Computed values

[hybrid DFT (HSE06)] CuSbS2 (C2/c), (110) surface, 14.7 Å film: calculated minimum direct energy gap = 0.949 eV [observed: bulk CuSbS2 (orthorhombic chalcostibite, Pnma): smallest direct gap 1.41 eV (powder, UV-VIS-NIR diffuse reflectance)]
[DFT (LDA)] Zr2Sn3Se10 (C2/m): calculated minimum direct energy gap = 0.592 eV